First-principles data

## ordered CoGa0.75Al0.25 in R-3m, no. 166
HSEsol results
calculated Eg: 0.0 eV

## rhombohedral LaAlO3 in R-3c, +2% biaxial strain in the (10-10) plane
CAM-B3LYP results
calculated direct band gap: 8.639 eV
measured: unstrained LaAlO3 (R-3c): band gap 5.6 eV (single crystal, optical measurement)

## SrCaNI in P6_3mc, no. 186
r²SCAN results
isotropic shear modulus μ (Hill approximation): 31.02 GPa
polycrystalline Young's modulus (Hill): 77.19 GPa
total energy with respect to the R-3m structure: -1.41 meV atom⁻¹
νH: 0.244
polycrystalline longitudinal elastic wave velocity vl: 4.528 km s⁻¹

## VMn3Se6 in R-3, no. 148
SevenNet-0 (machine-learned potential) results
volume per atom: 21 Å³/atom